Simulation summary

Formula & Symmetry & System & Theory & Remark & Result & observed \\
\hline
ordered BiTe₀.₅Se₀.₅ & P3m1 & +2.25% isotropic strain within the (0001) plane & revPBE+D3(BJ) & - & V/N 31.1 A^3/atom & - \\
ordered NbSe₁.₅Te₀.₅ & - & 2D sheet & rSCAN & - & average DOS within approximately ±0.2 eV of the Fermi level 0.785 states/eV per atom & - \\
ordered Hf₀.₄Zr₀.₆N & R-3m & uniaxially strained by -1.2% along [1-100] & GGA-PBEsol & - & average DOS within approximately ±0.2 eV of the Fermi level 0.330 states/eV per atom; elastic strain energy 1.830 meV atom⁻¹; σ_uniaxial (tensile > 0) -4.165 GPa & - \\
B8 BaO & - & biaxially strained by +1% in the (0001) plane, cell otherwise fixed & GGA-PBE & without LO-TO splitting & top zone-centre optical mode 404 1/cm & unstrained BaO (Fm-3m): highest zone-centre phonon = 146 cm⁻¹ (infrared TO mode) \\